First-principles data

When Pb3GeSe4 (Cm) (external pressure of 3 GPa) is calculated with vdW-DF-cx, the volume is 26.7 Å³/atom. We ran MACE-MPA-0+D3(BJ) (machine-learned potential) on 2H-tin disulfide (P-3m1) and found that its volume is 22.2 Å³/atom. When θ-alumina (under biaxial strain of -3% in the (001) plane) is calculated with rigid-ion Morse (force field), the volume is 8.6 Å³/atom. Experimentally, unstrained Al2O3 (C2/m) has a volume of 9.37 Å³/atom (diffraction). When Sn3MgO4 (P4mm) (external pressure of 3 GPa) is calculated with GGA-PBE, the volume is 16.7 Å³/atom. When NiMn2O3 (P-3m1) is calculated with GGA-PBEsol, the volume is 9.8 Å³/atom. When γ-CuTi (P4/nmm) (uniaxial strain ε = -3% along [001]) is calculated with GGA-PBE, the volume is 14.4 Å³/atom. When unstrained CuTi (P4/nmm) is measured, the volume is 14.22 Å³/atom (diffraction). We ran SevenNet-l3i5 (machine-learned potential) on SnTiBa2O6 (P4/mmm) (external pressure of 6 GPa) and found that its volume is 13.4 Å³/atom. When ordered InAs0.5Sb0.5 (P-4m2) is calculated with PET-OMAD-S+D3(BJ) (machine-learned potential), the volume is 30.3 Å³/atom. When Ti4CN3 (R-3m) (under biaxial strain of +0.75% in the (0001) plane) is calculated with GGA-PBEsol, the volume is 9.6 Å³/atom. We ran r²SCAN on CaF2-type cobalt disilicide and found that its volume is 12.5 Å³/atom. Measurements on CoSi2 (Fm-3m) find a volume of 12.87 Å³/atom (diffraction). We ran GGA-PBEsol on ordered Zr0.5Ti0.5N (R-3m) and found that its volume is 10.5 Å³/atom. When HfWCN (P3m1) is calculated with r²SCAN, the volume is 11.2 Å³/atom.